First-principles data

When Si2BAs in I-42d is calculated with r2SCAN meta-GGA (remark: may be too low, without LO-TO splitting), the ω_max is 755 cm^-1. We ran r²SCAN+rVV10 on Tl3BSe3 in P21/m and found that its ω_max is 729 cm^-1, its highest zone-centre LO frequency is 729 cm^-1, its first moment of the normalized phonon density of states is 150 cm^-1, its Θ_D from the first moment of the phonon DOS is 288 K, its width of the widest forbidden frequency range between phonon bands is 336 cm^-1 and its phonon zero-point energy E_ZP is 27.9 meV/atom. When HfS2 (hafnium(IV) sulfide) in Fd-3m is calculated with r2SCAN meta-GGA, the ω_max is 336 cm^-1, the first moment of the normalized phonon density of states is 210 cm^-1, the Θ_D from the first moment of the phonon DOS is 402 K, the width of the widest forbidden frequency range between phonon bands is 21 cm^-1, the phonon zero-point energy E_ZP is 39.0 meV/atom and the specific heat c_v at 298 K is 0.279 J g⁻¹ K⁻¹. When BaSrCu2O4 in Amm2 is calculated with r2SCAN meta-GGA, the ω_max is 653 cm^-1, the highest zone-centre LO frequency is 645 cm^-1, the first moment of the normalized phonon density of states is 263 cm^-1, the Θ_D from the first moment of the phonon DOS is 505 K, the width of the widest forbidden frequency range between phonon bands is 0 cm^-1 and the phonon zero-point energy E_ZP is 48.9 meV/atom. When NaAgZr2F11 in P-1 is calculated with r2SCAN meta-GGA, the ω_max is 656 cm^-1, the highest zone-centre LO frequency is 656 cm^-1, the first moment of the normalized phonon density of states is 257 cm^-1, the Θ_D from the first moment of the phonon DOS is 494 K, the width of the widest forbidden frequency range between phonon bands is 36 cm^-1 and the phonon zero-point energy E_ZP is 47.9 meV/atom. When Ag2HgGeTe4 in I-4 is calculated with r²SCAN+rVV10 (remark: may be too low, without LO-TO splitting), the ω_max is 221 cm^-1. We ran r²SCAN+rVV10 on AgMg2InTe4 in I-42m and found that its ω_max is 281 cm^-1, its highest zone-centre LO frequency is 281 cm^-1, its first moment of the normalized phonon density of states is 131 cm^-1, its Θ_D from the first moment of the phonon DOS is 252 K, its width of the widest forbidden frequency range between phonon bands is 56 cm^-1 and its phonon zero-point energy E_ZP is 24.5 meV/atom. We ran r2SCAN meta-GGA on CuMgP4O12 in C2/c and found that its ω_max is 1373 cm^-1, its highest zone-centre LO frequency is 1368 cm^-1, its first moment of the normalized phonon density of states is 528 cm^-1, its Θ_D from the first moment of the phonon DOS is 1012 K, its width of the widest forbidden frequency range between phonon bands is 113 cm^-1 and its phonon zero-point energy E_ZP is 98.1 meV/atom. We ran r2SCAN meta-GGA on Cu2Mg7O9 in P-1 and found that its ω_max is 678 cm^-1, its highest zone-centre LO frequency is 678 cm^-1, its first moment of the normalized phonon density of states is 371 cm^-1, its Θ_D from the first moment of the phonon DOS is 713 K, its width of the widest forbidden frequency range between phonon bands is 0 cm^-1 and its phonon zero-point energy E_ZP is 69.1 meV/atom. We ran r²SCAN+rVV10 on CH2HgN5 in P21/c and found that its ω_max is 3513 cm^-1, its highest zone-centre LO frequency is 3513 cm^-1, its first moment of the normalized phonon density of states is 885 cm^-1, its Θ_D from the first moment of the phonon DOS is 1698 K, its width of the widest forbidden frequency range between phonon bands is 1635 cm^-1 and its phonon zero-point energy E_ZP is 164.6 meV/atom. When SrInAsO in P63mc is calculated with r2SCAN meta-GGA, the ω_max is 559 cm^-1, the first moment of the normalized phonon density of states is 189 cm^-1, the Θ_D from the first moment of the phonon DOS is 362 K, the width of the widest forbidden frequency range between phonon bands is 136 cm^-1, the phonon zero-point energy E_ZP is 35.1 meV/atom and the specific heat c_v at 298 K is 0.311 J g⁻¹ K⁻¹. We ran r²SCAN+rVV10 on Tl2PtBr2Cl4 in I4/mmm and found that its ω_max is 339 cm^-1, its first moment of the normalized phonon density of states is 131 cm^-1, its Θ_D from the first moment of the phonon DOS is 252 K, its width of the widest forbidden frequency range between phonon bands is 68 cm^-1, its phonon zero-point energy E_ZP is 24.5 meV/atom and its specific heat c_v at 298 K is 0.236 J g⁻¹ K⁻¹. We ran r2SCAN meta-GGA on Cd2Ru(CN)6 (cadmium hexacyanoruthenate(II)) in P-31m and found that its ω_max is 2167 cm^-1, its first moment of the normalized phonon density of states is 541 cm^-1, its Θ_D from the first moment of the phonon DOS is 1039 K, its width of the widest forbidden frequency range between phonon bands is 1446 cm^-1, its phonon zero-point energy E_ZP is 100.7 meV/atom and its specific heat c_v at 298 K is 0.546 J g⁻¹ K⁻¹. We ran r2SCAN meta-GGA on alpha-Al2O3 in R-3c and found that its ω_max is 906 cm^-1, its highest zone-centre LO frequency is 906 cm^-1, its first moment of the normalized phonon density of states is 502 cm^-1, its Θ_D from the first moment of the phonon DOS is 962 K, its width of the widest forbidden frequency range between phonon bands is 0 cm^-1 and its phonon zero-point energy E_ZP is 93.3 meV/atom. When it is measured, the Debye temperature is 1025.7 K (α-Al2O3 (trigonal), single crystal, 300 K, from elastic constants, from Hill average moduli, resonance). When Ca5Zr3F22 in P21212 is calculated with r2SCAN meta-GGA, the ω_max is 604 cm^-1, the highest zone-centre LO frequency is 604 cm^-1, the first moment of the normalized phonon density of states is 280 cm^-1, the Θ_D from the first moment of the phonon DOS is 537 K, the width of the widest forbidden frequency range between phonon bands is 0 cm^-1 and the phonon zero-point energy E_ZP is 52.1 meV/atom. We ran r2SCAN meta-GGA on BaGaTaO5 in C2/c and found that its ω_max is 901 cm^-1, its first moment of the normalized phonon density of states is 340 cm^-1, its Θ_D from the first moment of the phonon DOS is 653 K, its width of the widest forbidden frequency range between phonon bands is 74 cm^-1, its phonon zero-point energy E_ZP is 63.3 meV/atom and its specific heat c_v at 298 K is 0.332 J g⁻¹ K⁻¹. We ran r²SCAN+rVV10 on BaAg2ZrS4 in I222 and found that its ω_max is 389 cm^-1, its highest zone-centre LO frequency is 389 cm^-1, its first moment of the normalized phonon density of states is 163 cm^-1, its Θ_D from the first moment of the phonon DOS is 312 K, its width of the widest forbidden frequency range between phonon bands is 63 cm^-1 and its phonon zero-point energy E_ZP is 30.2 meV/atom. We ran r2SCAN meta-GGA on TiAs2O7 (titanium pyroarsenate) in P21/c and found that its ω_max is 1011 cm^-1, its highest zone-centre LO frequency is 1004 cm^-1, its first moment of the normalized phonon density of states is 424 cm^-1, its Θ_D from the first moment of the phonon DOS is 813 K, its width of the widest forbidden frequency range between phonon bands is 185 cm^-1 and its phonon zero-point energy E_ZP is 78.8 meV/atom. We ran r2SCAN meta-GGA on MgZrPt2Bi2 in I-42d (remark: may be too low, without LO-TO splitting) and found that its ω_max is 226 cm^-1. We ran r2SCAN meta-GGA on Mg5CdS6 in C2/m and found that its ω_max is 391 cm^-1, its highest zone-centre LO frequency is 391 cm^-1, its first moment of the normalized phonon density of states is 211 cm^-1, its Θ_D from the first moment of the phonon DOS is 404 K, its width of the widest forbidden frequency range between phonon bands is 0 cm^-1 and its phonon zero-point energy E_ZP is 39.2 meV/atom. We ran r2SCAN meta-GGA on BaNi2Si2 in Cmcm and found that its ω_max is 417 cm^-1, its first moment of the normalized phonon density of states is 215 cm^-1, its Θ_D from the first moment of the phonon DOS is 412 K, its width of the widest forbidden frequency range between phonon bands is 40 cm^-1, its phonon zero-point energy E_ZP is 40.0 meV/atom and its specific heat c_v at 298 K is 0.360 J g⁻¹ K⁻¹. When Na2Si2O5 (disodium disilicate) in P21/c is calculated with r2SCAN meta-GGA, the ω_max is 1172 cm^-1, the highest zone-centre LO frequency is 1172 cm^-1, the first moment of the normalized phonon density of states is 458 cm^-1, the Θ_D from the first moment of the phonon DOS is 879 K, the width of the widest forbidden frequency range between phonon bands is 160 cm^-1 and the phonon zero-point energy E_ZP is 85.2 meV/atom. We ran r2SCAN meta-GGA on CoAs (cobalt monoarsenide) in Pnma and found that its ω_max is 305 cm^-1, its first moment of the normalized phonon density of states is 196 cm^-1, its Θ_D from the first moment of the phonon DOS is 375 K, its width of the widest forbidden frequency range between phonon bands is 0 cm^-1, its phonon zero-point energy E_ZP is 36.4 meV/atom and its specific heat c_v at 298 K is 0.344 J g⁻¹ K⁻¹. Measurements on it find a Debye temperature of 397 K (orthorhombic MnP-type, single crystal, calorimetric, heat capacity). We ran r2SCAN meta-GGA on CuAl2-type iron distannide and found that its ω_max is 204 cm^-1, its first moment of the normalized phonon density of states is 133 cm^-1, its Θ_D from the first moment of the phonon DOS is 255 K, its width of the widest forbidden frequency range between phonon bands is 0 cm^-1, its phonon zero-point energy E_ZP is 24.7 meV/atom and its specific heat c_v at 298 K is 0.246 J g⁻¹ K⁻¹. We ran r²SCAN+U on FeIn2PuO8 in Cmmm and found that its ω_max is 729 cm^-1, its first moment of the normalized phonon density of states is 326 cm^-1, its Θ_D from the first moment of the phonon DOS is 626 K, its width of the widest forbidden frequency range between phonon bands is 0 cm^-1, its phonon zero-point energy E_ZP is 60.7 meV/atom and its specific heat c_v at 298 K is 0.361 J g⁻¹ K⁻¹. When Rb2NaMnO4 in P21/m is calculated with r²SCAN+U, the ω_max is 858 cm^-1, the highest zone-centre LO frequency is 855 cm^-1, the first moment of the normalized phonon density of states is 283 cm^-1, the Θ_D from the first moment of the phonon DOS is 544 K, the width of the widest forbidden frequency range between phonon bands is 375 cm^-1 and the phonon zero-point energy E_ZP is 52.7 meV/atom. When Lu(OH)2Cl in P21/m is calculated with r²SCAN+rVV10, the ω_max is 3714 cm^-1, the highest zone-centre LO frequency is 3714 cm^-1, the first moment of the normalized phonon density of states is 750 cm^-1, the Θ_D from the first moment of the phonon DOS is 1438 K, the width of the widest forbidden frequency range between phonon bands is 2775 cm^-1 and the phonon zero-point energy E_ZP is 139.4 meV/atom. When SrFe3(CO3)4 in R3 is calculated with r²SCAN+U (remark: has imaginary modes; may be too low, without LO-TO splitting), the ω_max is 1595 cm^-1. We ran r2SCAN meta-GGA on Fe3ZnC in R-3m and found that its ω_max is 747 cm^-1, its first moment of the normalized phonon density of states is 291 cm^-1, its Θ_D from the first moment of the phonon DOS is 558 K, its width of the widest forbidden frequency range between phonon bands is 245 cm^-1, its phonon zero-point energy E_ZP is 54.1 meV/atom and its specific heat c_v at 298 K is 0.421 J g⁻¹ K⁻¹. When CsTiF4 in P4/nmm is calculated with r²SCAN+U, the ω_max is 672 cm^-1, the highest zone-centre LO frequency is 667 cm^-1, the first moment of the normalized phonon density of states is 236 cm^-1, the Θ_D from the first moment of the phonon DOS is 453 K, the width of the widest forbidden frequency range between phonon bands is 28 cm^-1 and the phonon zero-point energy E_ZP is 43.9 meV/atom. When BaNb7O9 in P4/mmm is calculated with r2SCAN meta-GGA (remark: may be too low, without LO-TO splitting), the ω_max is 633 cm^-1. We ran r²SCAN+rVV10 on KTl4I5 in Immm and found that its ω_max is 129 cm^-1, its highest zone-centre LO frequency is 129 cm^-1, its first moment of the normalized phonon density of states is 55 cm^-1, its Θ_D from the first moment of the phonon DOS is 106 K, its width of the widest forbidden frequency range between phonon bands is 22 cm^-1 and its phonon zero-point energy E_ZP is 10.2 meV/atom.